Calculated properties

Hf₂InPd (P4/mmm)
functional: r²SCAN
average volume per atom: 19.6 Å^3/atom

NiZnAl (Pmmm)
functional: SevenNet-0 (machine-learned potential)
remark: doubtful: it relaxed to a cell whose proportions differ from the given one's by over 8%; without LO-TO splitting
top zone-centre optical mode: 347 cm-1

Ga₂NiS₄ (I4̄)
functional: LDA
remark: doubtful: it includes the strain energy of another functional's geometry
formation energy per atom: -0.56 eV/atom

Ti2CuAl (P4/mmm)
functional: LDA
average volume per atom: 14.2 Å^3/atom

InS₂Sc (R3̄m)
functional: GGA-PBEsol
remark: doubtful: the gap is so narrow that the bands may be inverted
electron effective mass m*: 0.94 mₑ

Au₂MgSn₂Sr (P3̄m1)
functional: r2SCAN+SOC
formation energy per atom: -0.58 eV/atom

Br₆HfTl₂ (C2/m)
functional: HSE
computed E_gap: 4.12 eV

Heusler Co₂FeGe
functional: PBEsol+SOC
magnetic moment per atom: 1.37 μB/atom
measured: saturation moment per atom = 1.425 μB (full-Heusler)

As₂CaO₆ (P3̄1m)
functional: QSGW
computed E_gap: 7.63 eV

Zn2AlGa3O8 (R-3m)
functional: r²SCAN
computed Eg^dir: 3.684 eV

Mg2Sc6C (Fm-3m)
functional: PET-OMAD-S (machine-learned potential)
remark: without LO-TO splitting
top zone-centre optical mode: 479 cm-1

Ba₂Rh (Fm3̄m), constrained to the Sr₂Rh lattice
functional: r2SCAN+SOC
density of electronic states g(E) within roughly 0.2 eV on either side of the Fermi level: 0.676 states/eV per atom

Ag4Al4S5O3 (P1)
functional: r²SCAN
average volume per atom: 18.0 Å^3/atom

Cd₂S₅SeZn₄ (R3m)
functional: LDA
remark: doubtful: it includes the strain energy of another functional's geometry
formation energy per atom: -0.74 eV/atom

HfTiGe4 (Amm2)
functional: LDA
average volume per atom: 16.2 Å^3/atom

CoZr₅ (P4/mmm), sheared by +3% between the [100] and [001] axes
functional: GGA-PBEsol
density of electronic states g(E) within roughly 0.2 eV on either side of the Fermi level: 1.086 states/eV per atom
E(ε) − E(0): 2.656 meV per atom
τ_shear: 1.421 GPa

STe₄Zn₅ (R3m), sheared by +1.12% between the [112̄0] and [0001] axes
functional: GGA-PBEsol
computed E_gap: 0.50 eV

InMo₂O₈Sc (P3̄m1), constrained to the InAlMo₂O₈ lattice
functional: GGA-PBEsol
low-frequency dielectric constant: 13.1

SrSb2Sc2O7 (R32)
functional: DD-r2SCANH
computed Eg^dir: 6.166 eV

Al₂Cu₂SSeTe₂ (C2), ε_[010] = +3%, uniaxial
functional: r²SCAN
a: 12.55 Å
b: 5.935 Å
cell length c: 5.704 Å
density ρ: 4.790 g/cc
avg. NN distance rNN: 2.398 Å
shortest bond length from Te to its first coordination sphere: 2.571 Å

arsenopyrite-type AsFeTe, ε_[010] = -3%, uniaxial
functional: PET-OMat-S (machine-learned potential)
average volume per atom: 17.9 Å^3/atom

CdMn2SnO6 (R3)
functional: PET-OMat-S (machine-learned potential)
polycrystalline shear modulus in the Voigt-Reuss-Hill approximation: 55.15 GPa
VRH Young's modulus: 144.4 GPa
c11: 243.5 GPa
c12: 110.4 GPa
c13: 73.37 GPa
c33: 165.6 GPa

SrCdO2 (R-3m)
functional: SevenNet-l3i5 (machine-learned potential)
polycrystalline shear modulus in the Voigt-Reuss-Hill approximation: 32.25 GPa
VRH Young's modulus: 86.73 GPa
c11: 145.7 GPa
c12: 77.56 GPa
c13: 60.86 GPa
c33: 148.4 GPa

Hf₂S₂Se₃TeZr (Cm)
functional: rVV10
mixing enthalpy with respect to C2/m Hf₂ZrS₂Se₄ and C2/m Hf₂ZrS₂Te₄: 6.885 meV per atom